Simulation summary

Crystal; Symmetry; Case; Method; Calculated smallest valence-to-conduction band gap at the same k-point [eV]; experiment
arsenic(III) selenide; C2/m; -; DFT (r2SCAN); 0.794; As2Se3 (phase not stated): smallest direct gap 2.2 eV (single crystal, optical absorption and photoconduction)
BN; P-6m2; sheet, 2 layers; DFT (LDA); 4.408; BN (hexagonal (h-BN), P63/mmc): smallest direct gap 6.4 eV (film, 300 K, photocurrent spectroscopy)